TlBaPrSc2Se2S4 in Cc, #9 by hybrid DFT (HSE06) (remark: 4f levels left out) -> calculated minimum direct band gap 2.24 eV
Sr3Ca2YAlSn5O18 in P3, #143 by MPB, on r²SCAN with the gap of HSE06 -> short-wavelength limit of anomalous group-velocity dispersion in a waveguide 622 nm
K2I4O11 in P1, #1 by hybrid DFT (HSE06) -> calculated E_gap 4.34 eV
Al2Ge4O11 in P-1, #2, temperature: 300 by Boltzmann equation in r²SCAN+D4 -> direction-averaged lattice contribution to the thermal conductivity at 300 K from Boltzmann transport theory at the r2SCAN level 7.50 W/m-K, vdW-corrected r2SCAN phonon thermal conductivity κ_ph in the direction of poorest heat conduction at 300 K 2.52 W/m-K, r2SCAN Boltzmann-transport lattice thermal conductivity anisotropy (highest/lowest direction) at 300 K 4.96, mean phonon Γ/ω (r2SCAN+vdW, 300 K) 1.8 %, relative coherence contribution to the lattice thermal conductivity at 300 K (BTE, r2SCAN) 5.61 %
TbTe in Fm-3m by r²SCAN+rVV10 (remark: 4f moments left out) -> net magnetic moment μ 0.00 μ_B/atom
CdI in R-3m, (10-17) surface by DFT (r2SCAN) -> specific surface energy 0.11 J m⁻²
Cd4BeTe5 in I-4m2, #119 by r²SCAN+rVV10 -> shear elastic modulus 16 GPa, elastic modulus (E) 43 GPa
CrTiO3 in C2, #5 by r²SCAN+U -> atomic volume 10.3 Å³ per atom
Pb4Bi3 in R-3, #148 by r²SCAN+rVV10 -> crystal density 10.89 g cm⁻³, E_hull (compound itself excluded from the hull) 21 meV/atom, E_coh 2.84 eV per atom, D(E_F) 0.43 per eV per atom
tin selenohypodiphosphate in R-3, #148 by hybrid DFT (HSE06) -> atomic volume 31.0 Å³ per atom; vs measured: Sn2P2Se6 (P21/c): volume 25.23 Å³/atom (diffraction)
GeS2 in C2/c by a fit to the RPA's screening (on r²SCAN's bands) -> screening parameter 1.21 Å⁻¹
As2O2S in P2_1/c, #14 by r²SCAN+rVV10 -> formation energy from the elements -0.87 eV per atom
Pd3S8 in R-3, #148 by DFT (r2SCAN) -> electrical resistivity of a square nanowire 8 nm wide at 300 K (r2SCAN, with any SOC correction) 64.5 μΩ·cm, τ_Drude (300 K, r2SCAN, SOC-corrected where applicable) 8.6 fs, phonon-limited electrical resistivity at 77 K from the Ziman formula 6.06 μΩ·cm, plasma frequency (r2SCAN, with any SOC correction) 3.65 eV, relative increase in electron-phonon resistivity with temperature at 300 K in r²SCAN (spin-orbit correction included, if any) 0.379 % per K, r2SCAN electrical resistivity anisotropy ratio (max/min, including any SOC correction) 1.07
Zr2Nb2In in P4/mmm, #123 by DFT (r2SCAN) -> crystal density 7.74 g cm⁻³, E_hull (compound itself excluded from the hull) 56 meV/atom, E_coh 5.47 eV per atom, D(E_F) 1.03 per eV per atom
TiCoRuAl in F-43m, #216 by DFT (r2SCAN) -> formation energy from the elements -0.74 eV per atom
ScHf5CuTe2 in Amm2, #38 by r²SCAN+rVV10 -> net magnetic moment μ 0.00 μ_B/atom